Computed values

Q: What does PET-MAD-S 1.6 (machine-learned potential) give for matlockite-type SrFCl (#129) (+3% uniaxial deformation along [100], cell otherwise fixed)?
A: The elastic strain energy is 4.853 meV per atom and the σ$_{uniaxial}$ (tensile > 0) is 2.549 GPa.

Experiment gives Mo (Im-3m) a C44 of 109 GPa (bcc, single crystal), a melting point of 2620 °C (polycrystal, arc melted), a Poisson's ratio of 0.3 (bcc, polycrystal, from sound speeds), a longitudinal speed of sound of 6250 m/s, or 6.25 km/s (bcc), a transverse speed of sound of 3.4 km/s (293 K) and a Debye temperature of 459 K (b.c.c., 0 K).
Q: What does GGA-PBEsol give for Mo (Im-3m)?
A: The c$_{44}$ is 107.2 GPa, the melting point is 2788 K, the Poisson's ratio (Hill) is 0.305, the isotropic aggregate V$_{P}$ is 6.582 km s⁻¹, the transverse sound velocity v$_{t}$ of the polycrystalline aggregate is 3.489 km s⁻¹ and the elastic Debye temperature θ$_{D}$ is 467.2 K.

Task: estimate the SevenNet-0 (machine-learned potential) result for tetragonal Ba$_{2}$TiTaO$_{6}$ (#123).
Answer: K$_{0}$ 154 GPa

Q: What does r2SCAN+rVV10 give for HgSn2ZnO4 (P4mm)?
A: The electronic DOS in a window of about ±0.2 eV centered on the Fermi energy is 0.054 states/eV per atom.

As measured, unstrained NaVO3 (Cc) has a volume of 13.74 Å³/atom (diffraction).
Task: estimate the GGA-PBE result for α-NaVO3 (C2/c) (+1% biaxial strain in the (001) plane).
Answer: atomic volume 15.1 Å³ per atom

Q: What does GGA-PBE give for orthorhombic La$_{2}$Sc$_{3}$N$_{5}$ (#71)?
A: The calculated band-gap energy is 0.00 eV.

Q: What does PBE+D3(BJ) give for trigonal ordered SnS$_{0.5}$Se$_{1.5}$ (#156) (at the lattice parameters of W$_{2}$SSe$_{3}$)?
A: The electronic DOS in a window of about ±0.2 eV centered on the Fermi energy is 0.503 states/eV per atom.

Q: What does MEAM (force field) give for rock-salt TiC (Fm-3m) (+3% biaxial strain in the (111) plane) (remark: without LO-TO splitting)?
A: The maximum zone-center phonon frequency (no LO-TO splitting) is 692 cm^-1.

Task: estimate the r²SCAN result for orthorhombic TaReS$_{2}$Te$_{2}$ (#44).
Answer: electronic DOS in a window of about ±0.4 eV centered on the Fermi energy 0.446 states/eV per atom

Task: estimate the PBE0 result for cubic TiGeO$_{4}$ (#216).
Answer: calculated minimum direct band gap 6.915 eV

Task: estimate the GGA-PBEsol result for LiBiHf2O6 (I-42m) (at 4 GPa).
Answer: ΔV/V$_{0}$ -2.418 %

Task: estimate the PBE+U result for Gd2LaNi13C2 (P6/mmm).
Answer: magnetic moment per atom 0.66 μB per atom

Task: estimate the GGA-PBEsol result for trigonal Fe$_{2}$PdNi (#156).
Answer: magnetic moment per atom 1.56 μB per atom

Q: What does PBE0@PBE give for an atomically thin sheet of ordered PbS$_{0.5}$Se$_{0.5}$?
A: The calculated band-gap energy is 2.32 eV.

Q: What does GGA-PBE give for hexagonal HfSiC$_{2}$ (#186)?
A: The mass density is 7.224 g cm⁻³, the average distance from each atom to its closest neighbor is 1.976 angstrom, the unit-cell parameter a is 3.308 angstrom, the lattice parameter c is 11.18 angstrom and the average Hf-site bond length (4 nearest neighbors) is 2.137 angstrom.

Task: estimate the GGA-PBE result for NiCoSi2 (P21).
Answer: average Ni-site bond length (13 nearest neighbors) 2.557 angstrom

Q: What does DFT-LDA give for trigonal Ba$_{2}$TiVS$_{6}$ (#164) (remark: doubtful)?
A: The electronic DOS in a window of about ±0.2 eV centered on the Fermi energy is 0.326 states/eV per atom.

Q: What does rSCAN give for WC-type molybdenum monophosphide (under 10 GPa pressure)?
A: The electronic DOS in a window of about ±0.2 eV centered on the Fermi energy is 0.350 states/eV per atom and the average v$_{F}$ is 6.716 10⁵ m/s.

Task: estimate the optB88-vdW result for KCuCrN2 (P-4m2) (on the lattice of KCuWN2).
Answer: magnetic moment per atom 0.40 μB per atom

Q: What does r2SCAN+D3(BJ) give for WNb3Se7Te (P3m1) (+1.5% biaxial strain in the (0001) plane, other dimensions held)?
A: The average distance from each atom to its closest neighbor is 2.608 angstrom, the d$_{min}$(Nb–first shell) is 2.575 angstrom and the longest Nb bond length in the first coordination shell is 2.793 angstrom.

Task: estimate the GGA-PBE result for MnZn2Te3 (Cm).
Answer: ΔE$_{f}$ -0.35 eV atom⁻¹

Task: estimate the PET-OMAD-S (machine-learned potential) result for orthorhombic W$_{2}$MoSi$_{6}$ (#69).
Answer: atomic volume 13.3 Å³ per atom

Q: What does SevenNet-l3i5 (machine-learned potential) give for orthorhombic ordered Ta$_{0.5}$Nb$_{0.5}$Sb (#44) (remark: doubtful: it relaxed to a cell whose proportions differ from the given one's by over 8%)?
A: The G$_{H}$ is 28.91 GPa, the VRH-averaged elastic modulus E is 80.55 GPa, the Poisson's ratio (Hill) is 0.393, the isotropic aggregate V$_{P}$ is 4.031 km s⁻¹, the transverse sound velocity v$_{t}$ of the polycrystalline aggregate is 1.692 km s⁻¹ and the elastic Debye temperature θ$_{D}$ is 205.6 K.

Q: What does GGA-PBEsol give for tetragonal TiSiC$_{2}$ (#115)?
A: The ΔE$_{f}$ is -0.04 eV atom⁻¹.